First-principles data

Q: What does r²SCAN give for CrTi₃O₈ [Cmmm] (remark: the magnetic order is undecided)?
A: The max. atomic moment is 1.70 μB, the net magnetization is 0.00 T and the FM stabilisation energy against the most favourable competing order is 0.0 meV per magnetic atom.

Task: estimate the r2SCAN+U result for LiMgVF₆ [P4₂nm] (remark: the magnetic order is undecided).
Answer: max. atomic moment 1.54 μB, net magnetization 0.24 T and FM stabilisation energy against the most favourable competing order 0.0 meV per magnetic atom

Task: estimate the GGA-PBE result for MnB (manganese monoboride) [Pnma].
Answer: max. atomic moment 1.81 μB, net magnetization 1.25 T, unsigned degree of spin polarisation at E_F 18 % and FM stabilisation energy against the most favourable competing order 47 meV per magnetic atom
In the lab, MnB (orthorhombic FeB-type, Pnma) shows a saturation moment per atom of 0.915 μB (ceramic, 5 K, SQUID magnetic hysteresis).

Task: estimate the r²SCAN result for GdAs (gadolinium arsenide) [Fm-3m].
Answer: max. atomic moment 7.03 μB, net magnetization 0.00 T, unsigned degree of spin polarisation at E_F 0.0 % and FM stabilisation energy against the most favourable competing order -4 meV per magnetic atom